With PBE0, we obtain for K2EuGeSe5 (P21/c) a theoretical smallest direct gap of 2.59 eV. In experiments on it, the band gap is 1.84 eV (monoclinic). With HSE06+D3, we obtain for Pb₂(VO)₃(SeO₃)₅ (#62) (remark: in its own antiferromagnetic order) a net magnetization of 0.00 Bohr magnetons per atom. Calculations on tetragonal potassium hydrogen difluoride with r2SCAN0 yield a frequency of the highest optical mode at Γ with LO–TO splitting of 1688 cm-1. Calculations on boron carbide (#8) with BLYP yield a P-wave velocity of 14.2 km s⁻¹, a shear-wave speed of 9.06 km s⁻¹ and a Debye temperature (ΘD) of 1518 K. When B4C (R-3m) is measured, the longitudinal speed of sound is 13.42 km/s (ceramic, density 2.52 g/cm3), the transverse speed of sound is 8.9 km/s (polycrystal, ultrasonic) and the Debye temperature is 1370 K (calorimetric). With PBEsol-1/2, we obtain for magnesia (on the r2SCAN structure) a theoretical bandgap of 7.32 eV. When it is measured, the band gap is 7.5 eV (rocksalt, direct). Calculations on rock-salt rubidium bromide (#225) with PBE0 yield a rigidity modulus μ of the isotropic aggregate of 6.67 GPa, an aggregate Young's modulus of 17.0 GPa, a ν (polycrystalline) of 0.275, an elastic stiffness constant C11 of 29.2 GPa, an elastic stiffness constant C12 of 4.3 GPa and an elastic stiffness constant C13 of 4.3 GPa. Experiment gives it a shear modulus of 6.46 GPa (rock salt, single crystal, 295 K, Hill average of single-crystal constants, ultrasonic pulse), a Young's modulus of 16.71 GPa (NaCl structure, polycrystal, 298 K, Voigt-Reuss-Hill average of single-crystal constants, from single-crystal elastic constants), a Poisson's ratio of 0.298 (NaCl structure, polycrystal, 298 K, Voigt-Reuss-Hill average of single-crystal constants, from single-crystal elastic constants), a C11 of 31.55 GPa (single crystal, 300 K) and a C12 of 4.74 GPa (NaCl structure, single crystal, 4.2 K, adiabatic). Calculations on yttrium scandium aluminum garnet (#230) with rVV10 yield a unit-cell parameter a of 12.451 Å. Experimentally, it has a = 12.271 Å (diffraction). With HSEsol, we obtain for wurtzite-derived zinc silicon nitride a theoretical bandgap of 4.96 eV. With BLYP, we obtain for cubic perovskite TlMnCl3 (Pm-3m) a theoretical smallest direct gap of 2.48 eV. With vdW-DF-cx, we obtain for V2GeC (P63/mmc) (remark: the same as without the splitting, since it is a metal in vdW-DF-cx) a frequency of the highest optical mode at Γ with LO–TO splitting of 690 cm-1. Calculations on Ni2NbSn (Fm-3m) with optB88-vdW yield a formation energy of -0.19 eV/atom. With HSE06, we obtain for Cs₂AgF₄ (#64) a formation energy of -2.16 eV/atom. Calculations on scheelite-type sodium periodate (#88) with r2SCAN0 yield a static dielectric constant of 7.7. In the lab, it shows a static permittivity of 6.3 (scheelite structure, polycrystal, 298 K). Calculations on Ca3Cr2Si3O12 (Ia-3d) with LDA yield an average volume per atom of 10.4 Å3/atom. In experiments on it, the volume is 10.79 Å³/atom (diffraction). With LDA, we obtain for bismuth orthosilicate (#220) (remark: of the electrons alone, at long wavelengths) a n of 2.08 and a Δn of 0.000. When it is measured, the refractive index is 2.05 (at 589 nm). With vdW-DF-cx, we obtain for silicon (remark: the same as without the splitting, since it has no polar mode) a frequency of the highest optical mode at Γ with LO–TO splitting of 509 cm-1. In the lab, it shows a zone-centre LO phonon of 520 cm⁻¹ (Raman scattering).